MACE-MPA-0 (machine-learned potential) gives Ga(Al) (next to 6 Al and 4 Ni) in CaNi5Al7 [C2] (sublattice concentration 1/14) a ΔE_sub of 0.14 eV. HSEsol gives Ga2AlSb3 [Cmc21] a calculated band gap of 0.94 eV. r²SCAN gives Li(Ni) in Pt3NiCuAl3 [R3] (sublattice concentration 1/4) an electronic density of states near the Fermi level (within about 0.4 eV) of 0.393 states/eV per atom. DFT-LDA gives Br(Cl) in Cs2CdSnCl6 [Fm-3m] (sublattice concentration 1/18) (remark: doubtful: it includes the strain energy of another functional's geometry) a ΔE_sub of 0.22 eV. HSE gives a neutral In-on-Se antisite (next to 1 Ge and 3 In) in SnGeIn4Se8 [R3m] (28-atom cell, from the pure elements) (remark: doubtful: it includes the strain energy of another functional's geometry) a ΔE_f of 1.34 eV. optPBE-vdW predicts that the Ga5NPAs3(100) surface [Imm2] (7.6 Å thick) (remark: doubtful: it includes the strain energy of another functional's geometry) has a surface energy per unit area of 0.65 J/m2. vdW-DF2 gives Ag(Ga) in V2GaC MAX phase (sublattice concentration 1/8) a ΔE_sub of 0.91 eV. r2SCAN+SOC predicts that the CaHfIr(100) surface [P4/nmm] (11.2 Å thick) has a work function of 3.28 eV. HSE gives C(O) in rutile VO2 (sublattice concentration 1/16) a total magnetic moment per cell of 6 Bohr magnetons and a maximum local spin moment of 1.408 Bohr magnetons. HSE predicts that BaV2P2 [I4/mmm] has an electronic density of states near the Fermi level (within about 0.4 eV) of 0.479 states/eV per atom. HSE predicts that the ordered In0.6Al0.4P(110) surface [C2/m] (14.1 Å thick) has a calculated band gap of 0.00 eV. As measured, In0.6Al0.4P (alloy, P63mc) has a band gap of 2.23 eV (nanostructure, 300 K, photoluminescence). HISS gives the (11-20) surface of K6AsBi [P-6m2] (5.9 Å film) a valence band maximum below the vacuum level of 2.09 eV. SOGGA predicts that the (11-20) surface of Mo3RuCo2Si3 [P3m1] (7.9 Å film) has a work function of 4.43 eV. HSE predicts that the Ag3Zn3In(0001) surface [P63/m] (4.6 Å thick) (remark: doubtful) has an electronic density of states near the Fermi level (within about 0.2 eV) of 0.456 states/eV per atom. r2SCAN+D3(BJ) gives Zr(Te)⁰ (site 4 of 7) in HfZr3STe7 [P3m1] (relative to the pure elements, supercell of 48 atoms) (remark: doubtful: it includes the strain energy of another functional's geometry) a ΔE_f of 3.40 eV. GGA-PBEsol predicts that the Sr3PtGa3Ge2(10-10) surface [P-62m] (18.6 Å thick) has an electronic density of states near the Fermi level (within about 0.2 eV) of 0.520 states/eV per atom. HSE predicts that V(Al)⁰ (site 1 of 4) in In2Al4N3P3 [P1] (24-atom supercell) has an electronic density of states near the Fermi level (within about 0.4 eV) of 0.103 states/eV per atom. r2SCAN+rVV10 predicts that Sr substituting for Ca in Ca3Ag8 [Im-3m] (16.7% Sr) has a calculated energy of the lowest unoccupied state relative to the highest occupied state of 0.000 eV. HSE06+D3 predicts that a free-standing 2D crystal of BiSBr [P21/m] (1-layer) has a cleavage energy of 0.17 J/m2. DFT-LDA predicts that the Nb2Al3(100) surface [C2/m] (6.9 Å thick) has an electronic density of states near the Fermi level (within about 0.2 eV) of 0.519 states/eV per atom. r²SCAN gives the HfZrCTe(11-20) surface [P-3m1] (5.2 Å thick) a surface energy per unit area of 1.66 J/m2. rev-vdW-DF2 predicts that Ge2Bi2Se5 [P-3m1] has a formation energy per atom of -0.32 eV/atom. GGA-PBEsol gives the Zr3N2(0001) surface [R-3c] (7.8 Å thick) an electronic density of states near the Fermi level (within about 0.2 eV) of 0.569 states/eV per atom. r2SCAN+SOC predicts that Sc(Y) (site 1 of 3) in Y5Ag [P4/mmm] (sublattice concentration 1/20) has a ΔE_sub of 0.12 eV. HISS predicts that Sn(Pb) in a sheet of PbI2 (sublattice concentration 1/12) has a calculated widest DOS gap near the Fermi level E_F of 3.031 eV and a calculated energy of the lowest unoccupied state relative to the highest occupied state of 3.031 eV. HSE gives the ordered MgSe0.5Te0.5(110) surface [P4/mmm] (8.6 Å thick) a calculated minimum direct band gap of 1.918 eV. EAM (force field) predicts that TaW3 [Immm] has a G_H of 130.2 GPa, a modulus of elasticity (Hill average) of 337.2 GPa, a Hill-averaged Poisson ratio of 0.295, a longitudinal acoustic velocity (polycrystalline average) of 4.898 km/s, a transverse wave speed c_T in a polycrystalline solid of 2.642 km/s and a Debye temperature derived from elastic moduli of 346.3 K. r²SCAN predicts that V5W4 [I4/mmm] has a V/N of 14.4 Å³ per atom. PBEsol+D3(BJ) predicts that In2Sb4Se4Te5 [Cm] (remark: doubtful: the gap is so narrow that the bands may be crossed or inverted) has a calculated band gap of 0.07 eV. HSE03 gives Ti5Ir6Zn [C2/m] an electronic density of states near the Fermi level (within about 0.4 eV) of 0.480 states/eV per atom. revTPSS predicts that V(Al)⁰ in Ta2AlC MAX phase [P63/mmc] (32-atom supercell) has an electronic density of states near the Fermi level (within about 0.4 eV) of 0.388 states/eV per atom. GGA-PBEsol gives the Co6Al5Ge(010) surface [Cmmm] (12.0 Å thick) an average nearest-neighbor distance of 2.402 Å, a slab thickness between the outermost nuclei of 10.49 Å and a shortest interatomic contact of 2.320 Å.